HSE06 gives a (010) film of Ca2PbSnO6 (about 12 Å thick (on the ordered crystal's own axes), with S for the outermost O) a calculated electronic band gap of 1.98 eV.

PBEsol gives a (100)-oriented surface of Al$_{3}$V$_{5}$ (I$\bar{4}$m2) (9.2-Å-thick slab) a calculated electronic band gap of 0.00 eV.

HSE06 predicts that a (10$\bar{1}$0)-oriented surface of PdZr$_{6}$Te$_{2}$ (P$\bar{6}$2m) (13.3-Å-thick slab) has a calculated electronic band gap of 0.00 eV.

HSE06 gives CsF$_{2}$ (I4/mmm) a calculated electronic band gap of 0.00 eV.

optB88-vdW gives LiNa$_{5}$O$_{6}$ (R32) a calculated electronic band gap of 1.51 eV.

r2SCAN predicts that a (110)-oriented surface of CoRu$_{4}$Ta$_{2}$Ti$_{3}$ (P4mm) (8.6-Å-thick slab) has a calculated electronic band gap of 0.00 eV.

r²SCAN+D3(BJ) gives ordered HfPt$_{2}$Se$_{4}$Te$_{1.5}$S$_{0.5}$ (P1) (remark: doubtful: so small a gap may close between the k-points) a calculated electronic band gap of 0.05 eV.

SG4 gives Hf2TiPd2Ni2As4 (Pm) a calculated electronic band gap of 0.00 eV.

HSE06 predicts that ordered PdSe$_{0.5}$S$_{1.5}$ (P2$_{1}$) (remark: doubtful: it relaxed to a cell whose proportions differ from the given one's by over 8%) has a calculated electronic band gap of 1.66 eV.

Measurements on bulk FeAs (Pnma) find a band gap of 0 eV (metallic, no gap). HSE06 predicts that the (001) surface of MnP-type FeAs (Pnma) (8.9 Å film) (remark: not the ground state) has a calculated electronic band gap of 0.00 eV.

HSEsol gives the (100) surface of TaNb6Mo2 (C2/m) (4.9 Å film) a calculated electronic band gap of 0.00 eV.

PBEsol predicts that a (100)-oriented surface of Rh$_{3}$W (Pmmn) (10.8-Å-thick slab) has a calculated electronic band gap of 0.00 eV.